MgCuGaTe3 (space group Cm) was studied in hybrid DFT (HSE06), where its calculated VBM–CBM gap equals 1.23 eV. hcp Kr (space group P6_3/mmc, #194) (at 1.5 gigapascals) was studied in BEEF-vdW, where its bulk modulus B equals 11 GPa. Measurements on Kr (solid, Fm-3m) at ambient pressure find a bulk modulus of 3.34 GPa (4 K, piston-cylinder compression). BaVNiAs2 (space group I-4m2) (spins parallel) was studied in DFT (LDA), where its average volume per atom equals 19.7 Å3/atom. pavonite (AgBi3S5) was studied in hybrid DFT (HSE06), where its calculated direct band gap equals 1.169 eV. Experiment gives it a band gap of 0.6 eV (polycrystal, 295 K, diffuse reflectance absorption edge). MoPt3 (space group Pm-3m, #221) ((001) in-plane biaxial strain of -1.5%) was studied in PBEsol+SOC, where its density of states within about 0.2 eV of the Fermi energy equals 1.253 states/eV per atom, its largest single-site spin moment (m_max) equals 0.948 Bohr magnetons and its maximum absolute local orbital moment equals 0.030 Bohr magnetons. Within hybrid DFT (HSE06), CrIr2 (space group C2/m, #12) is found to have a calculated VBM–CBM gap of 0.00 eV. Within PET-OMAD-S (machine-learned potential), Sn5Zn2Se3Te4 (space group Imm2, #44) is found to have a formation enthalpy of -0.30 eV atom⁻¹. Within PET-OMat-S (machine-learned potential), Na3CaYSe4 (space group P-43m, #215) is found to have a speed of sound (longitudinal, polycrystalline) of 3.919 km/s, an aggregate shear-wave velocity V_S of 1.773 km/s and a Debye temperature Θ_D from the average sound velocity of 188.7 K. Within DFT (PBEsol), FeMoO4 (space group Cmcm, #63) is found to have a magnetization M of 0.67 μB/atom. Mg2ZrAu2Ga2 (space group R-3m) was studied in SCAN+rVV10, where its average volume per atom equals 18.1 Å3/atom. ordered In2.5Al0.5P2Bi (space group P3m1, #156) was studied in DFT (LDA) (remark: doubtful: it includes the strain energy of another functional's geometry), where its formation enthalpy equals -0.10 eV atom⁻¹. Rh3In4 (space group R-3m) was studied in DFT (PBEsol), where its formation enthalpy equals -0.40 eV atom⁻¹.